Simulation summary

DFT (r2SCAN) gives Zn₁₆S₁₅Br in I4̄3m, No. 217 a bulk modulus B of 67 GPa.
In the lab, Ga2O3 (C2/m) shows a bulk modulus of 202 GPa (β). DFT (r2SCAN) predicts that beta-gallium sesquioxide in C2/m, No. 12 has a bulk modulus B of 182 GPa.
r²SCAN+rVV10 gives Pa₃Al in I4/mmm, No. 139 a bulk modulus B of 102 GPa.
r²SCAN+rVV10 gives Ba₂AgO₂Br in R3̄m, No. 166 a bulk modulus B of 48 GPa.
DFT (r2SCAN) gives Zn16S15Cl in I-43m a bulk modulus B of 67 GPa.
DFT (r2SCAN) predicts that Zn₁₆OS₁₅ in I4̄3m, No. 217 has a bulk modulus B of 81 GPa.
DFT (r2SCAN) predicts that Ga₂₇SiAs₂₆ in F4̄3m, No. 216 has a bulk modulus B of 72 GPa.
r²SCAN+rVV10 gives Zn3Al in I4/mmm a bulk modulus B of 92 GPa.
r²SCAN+rVV10 predicts that ScIn₃ in I4/mmm, No. 139 has a bulk modulus B of 70 GPa.
In the lab, Ni (Fm-3m) shows a bulk modulus of 186 GPa. r²SCAN+rVV10 gives Ni in Fm-3m a bulk modulus B of 228 GPa.